DFT-LDA predicts that an atomically thin sheet of 2H-molybdenum ditelluride (3 layers) has a hole mass (harmonic mean over directions) of 2.247 m_e.
optB88-vdW gives ordered W0.5Mo0.5Te0.5S0.5Se (space group Pm) a hole mass (harmonic mean over directions) of 1.058 m_e.
rVV10 gives an atomically thin sheet of ordered InSe0.5S0.5 (space group R3m) (3 layers) a hole mass (harmonic mean over directions) of 1.885 m_e.
r2SCAN+D3(BJ) gives HfZrTiS6 (space group R3) a hole mass (harmonic mean over directions) of 0.694 m_e.
PBEsol+D3 gives antimony(III) telluride (space group Pnma) (remark: doubtful) a hole mass (harmonic mean over directions) of 1.043 m_e. In the lab, Sb2Te3 (R-3m) shows a hole mass of 0.34 m_e (300 K).
DFT-LDA predicts that 3R-MoS2 (space group R3m) has a hole mass (harmonic mean over directions) of 0.660 m_e. When MoS2 (2H, P63/mmc) is measured, the hole mass is 0.8 m_e (in the basal plane, 20 K, ARPES).
DFT-LDA predicts that AlIn2Ga9Se3S9 (space group P31m) has a hole mass (harmonic mean over directions) of 0.313 m_e.
LDA (VWN) predicts that an atomically thin sheet of rhombohedral boron nitride (5 layers) has a hole mass (harmonic mean over directions) of 1.104 m_e.
GGA-PBEsol predicts that ordered Sn0.5Si0.25Ge0.25O2 (space group Immm) has a hole mass (harmonic mean over directions) of 1.504 m_e, a shear modulus (Hill average) of 104.2 GPa, a Young's modulus (Hill average) of 266.4 GPa and a highest zone-centre vibration of the computed cell of 773.8 cm⁻¹.
GGA-PBE predicts that ordered Ga0.5Al0.5Sb0.75As0.25 (space group Fmm2) (remark: doubtful: the gap is so narrow that the bands may be inverted) has a hole mass (harmonic mean over directions) of 0.079 m_e.
GGA-PBEsol gives ScInAlGaO6 (space group R3) (remark: doubtful) a hole mass (harmonic mean over directions) of 1.555 m_e.
GGA-PBE predicts that CsRb2Sn3Br9 (space group P-3m1) has a hole mass (harmonic mean over directions) of 0.067 m_e.
PBE+D3 gives an atomically thin sheet of BiSbTe3 (space group R3m) (2 layers) a hole mass (harmonic mean over directions) of 0.233 m_e.
PBE+U gives BVO (space group P4/nbm) a hole mass (harmonic mean over directions) of 0.544 m_e.
PBE+D3(BJ) predicts that an atomically thin sheet of ordered SiAs0.5P0.5 (space group Cm) (2 layers) (remark: doubtful) has a hole mass (harmonic mean over directions) of 0.984 m_e.
optB88-vdW predicts that an atomically thin sheet of ordered BiSbS1.5Te1.5 (space group C2/m) (2 layers) has a hole mass (harmonic mean over directions) of 0.602 m_e.
PBE+D3(BJ) predicts that NbSeSBr2 (space group Cm) has a hole mass (harmonic mean over directions) of 1.664 m_e, a shear modulus (Hill average) of 15.48 GPa, a Young's modulus (Hill average) of 38.79 GPa, a highest zone-centre vibration of the computed cell of 464.6 cm⁻¹, an energy of mixing from NbSe2Br2 and NbS2Br2 in the C2/m structure of 4.716 meV/atom and a Poisson's ratio (Hill average) of 0.253.
AM05 gives La4SeSO12 (space group C2) (remark: doubtful) a hole mass (harmonic mean over directions) of 3.443 m_e.
GGA-PBEsol gives NaAgCo2O4 (space group P-1) (remark: doubtful: it relaxed to a cell whose proportions differ from the given one's by over 8%) a hole mass (harmonic mean over directions) of 3.304 m_e.
DFT-LDA gives ordered Sc0.375In0.375Al0.125Ga0.125N (space group Cm) a hole mass (harmonic mean over directions) of 0.599 m_e.
PBE+D3(BJ) gives rhombohedral BiI3 (space group R-3) (remark: doubtful) a hole mass (harmonic mean over directions) of 1.317 m_e.
GGA-PBEsol predicts that SnSi2O6 (space group C222) (remark: doubtful) has a hole mass (harmonic mean over directions) of 1.918 m_e.
DFT-LDA predicts that Sn3SSe5 (space group Cm) (remark: doubtful) has a hole mass (harmonic mean over directions) of 0.413 m_e.
r2SCAN meta-GGA predicts that ordered Sc0.5In0.125Ga0.375N (space group P2/m) has a hole mass (harmonic mean over directions) of 0.577 m_e.
PBE+D3(BJ) gives W2MoS3Se3 (space group Cm) a hole mass (harmonic mean over directions) of 0.755 m_e.
GGA-PBE gives InB5N6 (space group Cm) (remark: doubtful) a hole mass (harmonic mean over directions) of 1.019 m_e.
GGA-PBEsol gives Cs2LiGaH5F (space group Cm) (remark: doubtful) a hole mass (harmonic mean over directions) of 0.881 m_e.
GGA-PBEsol gives ordered YSc2In0.5Ga0.5N4 (space group Pm) a hole mass (harmonic mean over directions) of 0.563 m_e and an energy of mixing from YSc2InN4 and YSc2GaN4 in the R3m structure of 9.037 meV/atom.
r2SCAN meta-GGA gives In2GaAlO6 (space group Cm) (remark: doubtful) a hole mass (harmonic mean over directions) of 3.550 m_e.
PBE+D3(BJ) gives an atomically thin sheet of SnHgSe2 (space group Cm) (4 layers) a hole mass (harmonic mean over directions) of 0.720 m_e.
DFT-LDA gives ordered Cs0.5Li0.5AuS (space group C2/m) a hole mass (harmonic mean over directions) of 1.005 m_e.
DFT-LDA predicts that an atomically thin sheet of PbZnO2 (space group P4mm) (1 layer) has a hole mass (harmonic mean over directions) of 0.547 m_e.